{"compound": "MgMnSi", "space_group": "P4/nmm", "system": "uniaxially strained by +1.2% along [001]", "method": "r2SCAN meta-GGA", "remark": "doubtful", "orbital magnetic moment of the most magnetic element [μB]": 0.021, "strain energy [meV per atom]": 1.089, "uniaxial stress (tension positive) [GPa]": 1.817}
{"compound": "columbium carbide (NbC)", "space_group": "F-43m", "method": "HISS", "B_0 [GPa]": 236, "measured": "NbC (Fm-3m): bulk modulus = 281 GPa (powder, synchrotron X-ray diffraction in a diamond anvil cell to 38 GPa)"}